First-principles data

Task: estimate the GGA-PBEsol result for antimony substituting for phosphorus in tetragonal Pt5NiP (platinum nickel phosphide) [#123] (1 out of 4) (remark: not the ground state; doubtful).
Answer: lattice parameter along the a axis 3.848 Å, c-axis length 7.068 Å, average distance from the dopant site to its 8 nearest neighbors 2.584 Å and change in average atomic volume 3.210 %

Task: estimate the HSE06 hybrid DFT result for zinc substituting for copper (site 2 of 2) in monoclinic ordered Ba0.5Sr1.5Cu [#12] (1 out of 12).
Answer: density of states within about 0.4 eV of the Fermi energy 0.745 states/eV per atom

Q: What does r2SCAN meta-GGA give for phosphorus substituting for sulfur in tetragonal HgAg2GeS4 [#121] (1 out of 16)?
A: The substitutional energy is 1.29 eV.

Q: What does HSE06 hybrid DFT give for a neutral In interstitial in InGa2AlAs4 [I-4] (40-atom cell)?
A: The computed maximum bandgap in the neighbourhood of the Fermi energy is 1.026 eV and the computed energy gap between occupied and unoccupied states is 0.000 eV.

Task: estimate the DFT-LDA result for a nanosheet of trigonal tin dioxide [#164] (2-layer stack).
Answer: computed minimum direct band gap 2.735 eV
When bulk SnO2 (P42/mnm) is measured, the band gap is 3.6 eV (300 K, optical).

Task: estimate the HSEsol result for a sheet of SnInSbTe4 [R3m] (2 layers) (remark: doubtful).
Answer: EA 5.20 eV

Q: What does HSE12 give for the (001) surface of Y6CoCu5 [Immm] (21.6 Å film)?
A: The work function φ is 3.20 eV.

Q: What does DFT-LDA give for hexagonal Zr6RuSi2 (zirconium ruthenium silicide) [#189]?
A: The enthalpy of formation is -0.62 eV per atom.

Q: What does mBJ give for cinnabar-type mercury telluride?
A: The computed maximum bandgap in the neighbourhood of the Fermi energy is 1.127 eV and the computed energy gap between occupied and unoccupied states is 1.127 eV.
In experiments on HgTe (phase not stated), the band gap is 0.0 eV (zero-gap material).

Q: What does PET-MAD-S 1.6 (machine-learned potential) give for γ-zirconium monohydride?
A: The average volume per atom is 13.2 Å3/atom.
In the lab, it shows a volume of 13.01 Å³/atom (diffraction).

Task: estimate the HSE06 hybrid DFT result for the (010) face of triclinic ordered Cd0.6Hg0.4S0.2Te0.8 [#1] (thickness t = 4.5 Å).
Answer: EA 3.37 eV

Task: estimate the HSE06 hybrid DFT result for a neutral calcium antisite on the silver site in cubic intermetallic CaAgZn4 [#216] (24-atom supercell, elemental reference states) (remark: doubtful: it includes the strain energy of another functional's geometry).
Answer: ΔEf 0.01 eV

Task: estimate the sX-LDA result for a nanosheet of monoclinic SnHf2S4Se2 [#8] (number of layers: 1) (remark: doubtful).
Answer: EA 5.60 eV

Q: What does r2SCAN meta-GGA give for monoclinic RbSc5Te8 (rubidium scandium telluride) [#12]?
A: The average bond length from Te to its 3 closest atoms is 2.923 Å.

Task: estimate the GGA-PBEsol result for a neutral nitrogen-site vacancy in trigonal Y4CNS2 [#164] (32-atom supercell).
Answer: density of states within about 0.4 eV of the Fermi energy 0.295 states/eV per atom

Q: What does HISS give for orthorhombic ordered Si0.5Ge0.1Sn0.4 [#44]?
A: The computed maximum bandgap in the neighbourhood of the Fermi energy is 0.749 eV and the computed energy gap between occupied and unoccupied states is 0.749 eV.